DFT results

We ran r2SCAN meta-GGA on TaW2 in Fmmm and found that its net magnetization is 0.0 μ_B/atom.

We ran r2SCANh on La3CuSnS7 in P63 and found that its theoretical bandgap energy is 2.8 eV.

When NaEuMo2O8 in C2/m is calculated with DFT (PBEsol), the f-electron excitation energy to the unoccupied bands in the Hubbard-I approximation is 8.0 eV.

When HfNNaO in P2/m is calculated with r2SCAN+rVV10, the mass density is 7.74 g/cc and the atomization energy per atom is 6.07 eV per atom.

We ran r2SCAN meta-GGA on Ba2LaNbO6 in C2/m and found that its mass density is 6.18 g/cc and its atomization energy per atom is 6.44 eV per atom.

We ran r2SCAN meta-GGA on HNi9 in I-4m2 and found that its average volume per atom is 10 A^3/atom.

When B4Ni5Zn in C2/m is calculated with DFT (PBE), the formation energy is -0.3 eV per atom.

We ran r2SCAN meta-GGA on layered perovskite potassium tetrafluorozincate and found that its theoretical bandgap energy is 5.1 eV.

We ran r2SCAN+U on Cs3NiO2(O2)2 in P-1 (remark: the magnetic order is undecided) and found that its largest atomic magnetic moment is 0.79 μB, its μ0M is 0.05 T and its E(lowest non-FM order) − E(FM) is -1 meV per magnetic atom.

When Be9Cu8Zr2 in R-3m is calculated with r2SCAN meta-GGA, the net magnetization is 0.0 μ_B/atom.

When C2FeO6Tl in R-3 is calculated with r2SCAN meta-GGA, the formation energy is -1.4 eV per atom.

When NaBiS2 (sodium bismuth sulfide) in I4_1/amd is calculated with r2SCAN meta-GGA, the average volume per atom is 23 A^3/atom.

We ran G₀W₀@r2SCAN on Y(BH4)Br2 in C2/c and found that its theoretical minimum direct gap minus fundamental gap from G0W0, excluding exciton binding is 0.15 eV.

When Cs3F6Rh in C2/m is calculated with r2SCAN meta-GGA, the mass density is 4.80 g/cc and the atomization energy per atom is 3.89 eV per atom.

We ran r2SCAN meta-GGA on CaMnTe2 in P3m1 and found that its formation energy is -1.1 eV per atom.

When OsO3 in Pm-3m is calculated with r2SCAN meta-GGA, the average volume per atom is 13 A^3/atom.

We ran r2SCAN meta-GGA on N2SrTi in P4/nmm and found that its r2SCAN high-frequency relative permittivity is 7.22.

We ran r2SCAN meta-GGA on Fe4Pd2Y in P4_2/mnm and found that its mass density is 7.81 g/cc, its formation energy ΔEcp relative to the most competing phases is 225 meV atom⁻¹, its atomization energy per atom is 4.59 eV per atom and its DOS at the Fermi level is 0.42 per eV per atom.

When CuMnVO4 in Cmcm is calculated with r2SCAN+rVV10, the net magnetization is 0.0 μ_B/atom.

When NiAlF6 in R-3 (double counting: following, kelvin: 600) is calculated with PBEsol+DMFT at 600 K, paramagnetic, the DMFT-calculated electronic gap of the paramagnet is 4.2 eV, the largest long-lived local moment along one axis in paramagnetic DMFT is 2.8 μB and the largest instantaneous local magnetic moment along one axis from DMFT is 2.86 μB.

When Fe9Ir7 in Pm-3m is calculated with r2SCAN meta-GGA, the average volume per atom is 13 A^3/atom.

Experimentally, Bi2ZnB2O7 (phase not stated) has a band gap of 3.03 eV. We ran r2SCAN+rVV10 on Bi2ZnB2O7 (bismuth zinc oxyborate) in P-42_1m and found that its theoretical bandgap energy is 2.9 eV.

We ran r2SCAN meta-GGA on AgC4CaLi in Cm and found that its mass density is 3.37 g/cc, its formation energy ΔEcp relative to the most competing phases is 325 meV atom⁻¹ and its atomization energy per atom is 5.11 eV per atom.

In experiments on UB4 (P4/mbm), the volume is 9.97 Å³/atom (diffraction). We ran r2SCAN meta-GGA on UB4 in P4/mbm and found that its average volume per atom is 10 A^3/atom.

We ran r2SCAN+D4 on PSF3 (thiophosphoryl fluoride) in P2_1/c and found that its E_latt is 34.9 kJ mol⁻¹.

We ran r2SCAN+U+rVV10 on Cl2Co2O in Fddd and found that its formation energy is -1.0 eV per atom.

When Ca2MnP2 in Ibam is calculated with DFT (PBE), the theoretical minimum direct band gap is 1.00 eV.

When HN3OSi3 in Cc is calculated with r2SCAN meta-GGA, the mass density is 2.41 g/cc, the formation energy ΔEcp relative to the most competing phases is 24 meV atom⁻¹ and the atomization energy per atom is 5.59 eV per atom.

When TaAs2 (tantalum diarsenide) in C2/m is calculated with r2SCAN meta-GGA, the net magnetization is 0.0 μ_B/atom.

We ran r2SCAN meta-GGA on Co2NbZn in I4/mmm and found that its mass density is 8.83 g/cc, its formation energy ΔEcp relative to the most competing phases is -63 meV atom⁻¹, its atomization energy per atom is 4.52 eV per atom and its DOS at the Fermi level is 0.30 per eV per atom.

We ran r2SCAN meta-GGA on Au4In3Sn3 in P-6m2 and found that its bulk modulus is 77 GPa.

We ran HSE06 hybrid DFT on I6Pb2Pt in P2_1/c and found that its theoretical minimum direct band gap is 2.62 eV.